First-principles data

MgV2O6 (C2/m), at 2 GPa / DFT-PBEsol (remark: without LO-TO splitting) / maximum zone-center phonon frequency (no LO-TO splitting) 925 cm-1; vs experiment: MgV2O6 (C2/m) at ambient pressure: highest zone-centre phonon = 925 cm⁻¹ (powder, Raman)
WPtS4 (P-6m2) / PBE+D3(BJ) / volumetric mass density 7.782 g/cc / ⟨d_NN⟩ 2.423 angstrom / a-axis length 3.243 angstrom / c-axis lattice parameter 11.88 angstrom / mean bond length between the Pt site and its 6 nearest neighbours 2.419 angstrom
HfTi2TaSi8 (Pm), at 6 GPa / DFT-r2SCAN / a-axis length 7.064 angstrom / b 3.562 angstrom / c-axis lattice parameter 7.034 angstrom / volumetric mass density 6.588 g/cc / ⟨d_NN⟩ 2.485 angstrom / distance from tantalum to the closest atom in its first coordination shell 2.595 angstrom
Sn3GeSe8 (C2/m) / HSE06+D3(BJ) (remark: doubtful: the k-points may have missed a band edge, or a crossing of bands) / computed E_gap 0.8 eV